Computed values

* NaCl-type MgSe: PET-OMat-S+D3(BJ) (machine-learned potential) average volume per atom 20 Å3/atom
* Sb4PO4I (No. 12): MACE-MPA-0 (machine-learned potential) average volume per atom 21 Å3/atom
* InAl5N6 (No. 8), -1% uniaxial deformation along [100]: PBEsol average volume per atom 11 Å3/atom
* ordered PbS0.5Se0.5 (No. 123), P = 1 GPa: r2SCAN average volume per atom 28 Å3/atom
* ordered In0.4Ga0.6As (No. 5), -1.2% uniaxial deformation along [100]: PBEsol average volume per atom 25 Å3/atom
* W3S5Se (No. 8), +3% (001) biaxial strain: GFN1-xTB (tight binding) average volume per atom 18 Å3/atom
* PbSnF4 (No. 166): PBEsol average volume per atom 17 Å3/atom
* MgMo4Al (No. 12), -1.2% (001) biaxial strain: PBEsol average volume per atom 16 Å3/atom
* Pb6SSe2Te3 (No. 5), +0.8% (100) biaxial strain: GFN1-xTB (tight binding) average volume per atom 28 Å3/atom
* Cr6Cu2CN (No. 225), +2.4% (111) biaxial strain: PBEsol average volume per atom 11 Å3/atom
* ZrCuHg2 (No. 216), +2% (001) biaxial strain: PBE average volume per atom 19 Å3/atom [experimental value: unstrained ZrCuHg2 (F-43m): volume = 21.07 Å³/atom (diffraction)]
* Na2AlBC2 (P-6m2): LAK average volume per atom 12 Å3/atom